{"formula": "Zn4CdS5", "sg": "R3m, No. 160", "case": "under uniaxial strain of -1% in the [0001] direction", "xc": "PBEsol", "harmonic mean of the directional hole effective masses [m_e]": 0.514, "strain energy [meV atom⁻¹]": 0.791, "σ (uniaxial, tension positive) [GPa]": -1.134}
{"formula": "TiZr6GeO16", "sg": "C2, No. 5", "case": "-2.4% biaxial strain parallel to (001)", "xc": "r²SCAN", "longest O bond length in the first coordination shell [angstrom]": 2.232, "out-of-plane strain ε⊥ for the (001) orientation [%]": 3.494}
{"formula": "TaCoCa2O6", "sg": "P2_1/m, No. 11", "xc": "r²SCAN", "magnetization M [μ_B/atom]": 0.00}
{"formula": "Ti2PbCaO6", "sg": "I4mm, No. 107", "xc": "PBE0", "calculated minimum direct band gap [eV]": 4.673}
{"formula": "Sn3Se5Te", "case": "two-dimensional (2D) nanosheet, at the lattice parameters of Mo3Se5Te", "xc": "PBEsol", "density of states within about 0.2 eV of the Fermi energy [states/eV per atom]": 0.364}
{"formula": "Tc2ThSi2", "sg": "I4/mmm, No. 139", "case": "(001)-plane biaxial strain: +1.6%, cell clamped out of plane", "xc": "r²SCAN+SOC", "density of states within about 0.2 eV of the Fermi energy [states/eV per atom]": 0.799, "direction-averaged in-plane stress σip (positive for tension) [GPa]": 5.208}
{"formula": "Sn2GeSi", "sg": "P3m1", "xc": "PBEsol0", "remark": "doubtful: the run may have ended in a false, metastable or unconverged electronic or spin state", "calculated energy band gap [eV]": 0.00}
{"formula": "rutile-type manganous fluoride", "case": "+2.4% biaxial strain parallel to (001)", "xc": "PW91", "remark": "not the ground state", "lowest zone-centre optic mode frequency (negative when imaginary) [cm-1]": -57.05}
{"formula": "gallium(III) antimonide", "sg": "P6_3mc, No. 186", "case": "at the lattice parameters of InSb", "xc": "PBE", "c44 [GPa]": 17.94, "Poisson's ratio (Voigt–Reuss–Hill average)": 0.029, "longitudinal wave speed cL in a polycrystal [km/s]": 3.082, "isotropic aggregate VS [km/s]": 2.147, "θD from elastic constants [K]": 209.3, "measured": "unstrained GaSb (F-43m): Poisson's ratio 0.248 (isotropic average of measured elastic constants), longitudinal speed of sound 4.26 km/s (298 K), transverse speed of sound 2.52 km/s; unstrained GaSb (cubic, F-43m): Debye temperature 269 K (300 K)"}
{"formula": "Sr2SnTiO6", "sg": "P4/mmm", "case": "started as P4/mmm", "xc": "SevenNet-0 (machine-learned potential)", "formation energy from the elements [eV per atom]": -2.70}
{"formula": "Li3NbO4", "sg": "Pnma", "xc": "r²SCAN", "V/N [Å³ per atom]": 11.5, "measured": "Li3NbO4 (C2/m): volume 9.39 Å³/atom (20 K, diffraction)"}
{"formula": "antiperovskite ZnCNi3", "xc": "PBE", "unit cell dimension a [angstrom]": 3.769, "density ρ [g/cm^3]": 7.862, "⟨dNN⟩ [angstrom]": 2.041, "min. Zn–1NN distance [angstrom]": 2.665, "longest Zn bond length in the first coordination shell [angstrom]": 2.665}
{"formula": "RuCoNiSi6", "sg": "P3m1", "case": "at 4.5 GPa", "xc": "r²SCAN", "calculated energy band gap [eV]": 0.00}
{"formula": "zinc-blende TaN", "sg": "F-43m", "xc": "PBEsol", "remark": "without LO-TO splitting", "maximum zone-center phonon frequency (no LO-TO splitting) [cm-1]": 429}
{"formula": "Ru3YSi2", "sg": "P6/mmm, No. 191", "case": "+1.5% biaxial strain parallel to (10-10)", "xc": "PBEsol", "strain energy [meV atom⁻¹]": 7.143, "direction-averaged in-plane stress σip (positive for tension) [GPa]": 4.915}
{"formula": "FeCrP2", "sg": "P-3m1, No. 164", "xc": "MACE-MPA-0 (machine-learned potential)", "bulk modulus [GPa]": 147}
{"formula": "In3Sn", "sg": "Cmmm", "case": "+1.5% biaxial strain in the (010) plane", "xc": "r²SCAN", "V/N [Å³ per atom]": 27.1}
{"formula": "GeSi2O6", "sg": "C222, No. 21", "xc": "PBEsol", "calculated energy band gap [eV]": 4.41}
{"formula": "Ba2SrTi3O9", "sg": "Cmmm", "case": "+1.5% biaxial strain in the (001) plane", "xc": "PBEsol", "V/N [Å³ per atom]": 12.6}
{"formula": "Tl5CuSe8", "sg": "P-42m, No. 111", "xc": "LDA", "remark": "without LO-TO splitting", "maximum zone-center phonon frequency (no LO-TO splitting) [cm-1]": 202}
{"formula": "Sb2Se2Te", "sg": "R-3m, No. 166", "case": "+2% biaxial strain parallel to (0001)", "xc": "PBE+D3(BJ)", "out-of-plane strain ε⊥ for the (0001) orientation [%]": -2.218}
{"formula": "Mg7HgTe8", "sg": "Pm, No. 6", "xc": "PBEsol", "calculated energy band gap [eV]": 1.34}
{"formula": "Al12MoWTa2", "sg": "Pmmm, No. 47", "case": "under +4.5% shear between [001] and [010]", "xc": "PBEsol", "remark": "doubtful", "density of states within about 0.4 eV of the Fermi energy [states/eV per atom]": 0.375}
{"formula": "ZnMgSe2", "sg": "P3m1, No. 156", "xc": "MACE-MPA-0 (machine-learned potential)", "bulk modulus [GPa]": 50}